Y3Ni4Sn2Si2 (Immm) by r2SCAN -> C44 38.7 GPa, C55 73.2 GPa, C66 65.3 GPa
Pt3Sb2S2 (I2_13), Mössbauer signal from 121Sb nuclei by r2SCAN -> Sb isomer shift relative to InSb -2.90 mm/s, signed quadrupole coupling constant (QCC) of Sb -6.79 mm/s, Sb-site Vzz 15.5 ×10²¹ V/m², asymmetry parameter η of the Sb EFG tensor 0.00
PtF4 (P2/c) by r²SCAN+rVV10 -> energy above the ground-state hull 70 meV/atom, E_coh 3.32 eV atom⁻¹, calculated density 6.76 g/cc, formation enthalpy with spin-orbit coupling -1.417 eV atom⁻¹; vs measured: PtF4 (Fdd2): density 7.08 g/cm³, formation enthalpy -681.2 kJ/mol (at 298 K, by solution calorimetry)
CsNiNp2S4 (Cmcm) by r2SCAN -> DOS at EF 0.35 per eV per atom
Sc6CoRh2 (Fmmm) by r2SCAN -> Co-site Vzz -1.10 ×10²¹ V/m², asymmetry parameter η of the Co EFG tensor 0.23, absolute value of eQV_zz/h at the cobalt nucleus 11.2 MHz, highest Co NQR frequency 2.38 MHz, Rh-site Vzz -0.58 ×10²¹ V/m², asymmetry parameter η of the Rh EFG tensor 0.73
TlSnAsTe3 (P2_1/m) by r²SCAN+rVV10 -> As–Te nearest-neighbor distance 2.60 Å, Sn–Te nearest-neighbor distance 3.02 Å, Tl–Te nearest-neighbor distance 3.33 Å
HfNbBi (C2/m) by r2SCAN -> L* (CIELAB colour) 77, a* coordinate in CIELAB color space 0.00, b* coordinate in CIELAB colour space 2, metric chroma C*ab 2
IrBi2 (P2_1/c) by r²SCAN+rVV10 -> Ir–Bi nearest-neighbor distance 2.69 Å